First-principles data

B11 AuTi in P4/nmm, #129, +0.8% uniaxial strain parallel to [001] | LDA | cell volume per atom 16 Å³ per atom; vs observed: unstrained AuTi (Pm-3m): volume 17.23 Å³/atom (diffraction)
orthorhombic GaScY₂N₄ in Pmmm, #47 | PBEsol | cell volume per atom 13 Å³ per atom